Calculated properties

DFT (PBE) run on CrMnAs2 [P-3m1] finished: calculated VBM–CBM gap = 0.00 eV
HSE06@PBE run on ordered Cd0.75Zn0.25S [P3m1] finished: calculated VBM–CBM gap = 2.09 eV
WC run on ZrSiO4 [Pmc21] finished: calculated VBM–CBM gap = 4.35 eV [observed: ZrSiO4 (I41/amd): band gap 7.1 eV (estimate from synchrotron-excited luminescence spectra)]
r2SCANh run on Au4AsF [P-43m] finished: calculated VBM–CBM gap = 1.12 eV
PBE0 run on A-type yttria [P-3m1] finished: calculated VBM–CBM gap = 6.54 eV [observed: Y2O3 (Ia-3): optical gap 5.61 eV (polycrystal, Tauc analysis of the UV absorption edge)]
GW (G0W0@PBE) run on cubic perovskite STO finished: calculated VBM–CBM gap = 3.19 eV [observed: band gap 3.2 eV (cubic perovskite)]
WC run on GeSi3O8 [C2] finished: calculated VBM–CBM gap = 5.02 eV
PBE0 run on 2H-gallium phosphide, +3.6% shear strain between [0001] and [11-20] finished: calculated VBM–CBM gap = 2.77 eV [observed: GaP (P63mc): band gap 2.19 eV (nanostructure, film, 10 K, photoluminescence excitation)]
DFT-LDA run on ScBiO2Te [I4mm] finished: calculated VBM–CBM gap = 0.62 eV
AM05 run on fluorite-type Al2Cu, started as Fm-3m finished: calculated VBM–CBM gap = 0.00 eV [observed: Al2Cu (Al2Cu type, I4/mcm): band gap 0 eV (a metal, no gap)]
PBEsol0 run on ordered Hg0.5Zn0.5Se [R3m] finished: calculated VBM–CBM gap = 1.41 eV
DFT (PBEsol) run on α-Ta2C [P-3m1], +1% biaxial strain in the (0001) plane finished: calculated VBM–CBM gap = 0.00 eV [observed: unstrained Ta2C (P-3m1): band gap 0 eV (a metal, no gap)]